DFT results

[DFT (r2SCAN)] LiNbO3 [I4mm]: V/N = 14.5 Å³/atom [experiment: LiNbO3 (R3c): volume = 10.61 Å³/atom (293 K, diffraction)]
[DFT (r2SCAN)] LiMn4AlAs4 [No. 121]: largest local moment = 3.96 μB, saturation magnetization = 0.00 T, energy of the lowest non-ferromagnetic order relative to the ferromagnetic state = -464 meV per magnetic atom
[DFT (PBE)] La2Pt2In [No. 127]: magnetic moment = 0.00 Bohr magnetons per atom
[DFT (r2SCAN)] RbCu2TaSe4 [No. 40]: E_form = -0.89 eV per atom
[r2SCANh] KMnRuBr6 [No. 149]: Eg (r2SCANh) = 1.45 eV, difference between the direct and fundamental band gaps (r2SCANh) = 0.04 eV
[r2SCAN+rVV10] PbMg2Cl6 [P-31m]: density ρ = 3.40 g/cm3, decomposition energy (negative if stable) = 64 meV atom⁻¹, cohesive energy of the solid = 3.53 eV per atom
[r2SCAN+rVV10] Tl2MnSnSe4 [I-42m]: density ρ = 6.85 g/cm3, decomposition energy (negative if stable) = -6 meV atom⁻¹, cohesive energy of the solid = 3.41 eV per atom
[r2SCAN+U] Ba2MnCl6 [R-3]: largest local moment = 4.46 μB, saturation magnetization = 0.00 T, energy of the lowest non-ferromagnetic order relative to the ferromagnetic state = -1 meV per magnetic atom
[r2SCAN+U] NaV2F6 [P42/mnm]: largest local moment = 2.11 μB, saturation magnetization = 0.52 T, energy of the lowest non-ferromagnetic order relative to the ferromagnetic state = 8 meV per magnetic atom
[DFT (PBE)] ThCrH8 [No. 38]: E_form = -0.18 eV per atom
[DFT (r2SCAN)] BaIrSi3 [No. 107]: density ρ = 7.09 g/cm3, cohesive energy of the solid = 5.19 eV per atom, N(EF) = 0.34 per eV per atom
[DFT (r2SCAN)] Ba3Hf2Ta2O12 [No. 115]: magnetic moment = 0.00 Bohr magnetons per atom
[DFT (r2SCAN)] RbNb2O4 [Cmm2]: E_form = -2.57 eV per atom
[DFT (r2SCAN)] Th3NiSi [No. 26]: E_form = -0.42 eV per atom
[DFT (r2SCAN)] PuMoH9 [No. 187]: V/N = 7.9 Å³/atom
[r2SCAN+rVV10] CoSbS [P213]: theoretical band-gap energy = 0.81 eV [experiment: CoSbS (pararammelsbergite type, Pbca): band gap = 0.5 eV (thermal gap, from data above 600 K, resistivity vs temperature)]